DFT results

Q: What does rev-vdW-DF2 give for hexagonal Mo1 Se1 Te1 in P6_3mc?
A: The calculated smallest direct gap is 1.239 eV.

Q: What does HSE06 hybrid DFT give for the (11-20) surface of Hg3SeTe2 in P3m1 (4.5 Å film)?
A: The calculated smallest direct gap is 1.924 eV.

Task: estimate the optB88-vdW result for the (100) surface of ZrS2 in Pca21 (12.8 Å film).
Answer: calculated smallest direct gap 1.330 eV

Q: What does HSEsol give for a 2D sheet of orthorhombic Sb2 Se3 in Pnma (1 layer)?
A: The calculated smallest direct gap is 1.342 eV.
Measurements on bulk Sb2 Se3 (orthorhombic, Pnma) find a smallest direct gap of 1.17 eV (298 K).

Task: estimate the PBE0@PBE result for a (010) slab of orthorhombic Al1 As1 Ga2 P2 in Imm2 (3.9 Å film).
Answer: calculated smallest direct gap 3.386 eV

Task: estimate the r2SCAN+D3(BJ) result for a sheet of Bi2Sb4Se6Te3 in C2/m (1 layer).
Answer: calculated smallest direct gap 1.312 eV

Q: What does HSE06@PBE give for the (100) surface of Pb3CdTe4 in C2/m (7.3 Å film)?
A: The calculated smallest direct gap is 1.108 eV.

Task: estimate the GGA-PBE result for a (110) slab of orthorhombic Ge1 Hf1 Te4 in Cmc2_1 (7.7 Å film).
Answer: calculated smallest direct gap 0.499 eV

Task: estimate the HSE06@PBE result for monoclinic ordered Hf0.5Zr0.5S2 in C2/m.
Answer: calculated smallest direct gap 1.682 eV

Task: estimate the WC result for a (11-20) slab of trigonal C2 Si1 in P3m1 (8.8 Å film) (remark: doubtful: the gap is so narrow that the bands may be crossed or inverted).
Answer: calculated smallest direct gap 0.183 eV

Q: What does GGA-PBEsol give for the (10-10) surface of wurtzite InAs in P63mc (7.4 Å film)?
A: The calculated smallest direct gap is 0.811 eV.
As measured, InAs (wurtzite, P63mc) has a band gap of 0.44 eV (nanostructure, 300 K, polarized photocurrent spectroscopy).

Task: estimate the HSE06@PBE result for a (110) slab of zinc-blende GaAs (12.2 Å film).
Answer: calculated smallest direct gap 1.457 eV
When bulk GaAs (F-43m) is measured, the band gap is 1.35 eV (direct).

Task: estimate the HSE06@PBE result for the (001) surface of InI in Cmcm (7.0 Å film).
Answer: calculated smallest direct gap 2.639 eV

Task: estimate the HSE06@PBE result for the (010) surface of SnSiO4 in Pc (10.7 Å film).
Answer: calculated smallest direct gap 4.690 eV

Task: estimate the GLLB-SC result for a sheet of Hf2TiS6 in C2/m (1 layer).
Answer: calculated smallest direct gap 1.439 eV

Task: estimate the HSE06@PBE result for a 2D sheet of 3R-MoSe2 (4 layers).
Answer: calculated smallest direct gap 1.938 eV
In the lab, bulk MoSe2 (P63/mmc) shows a smallest direct gap of 1.47 eV (single crystal, optical absorption).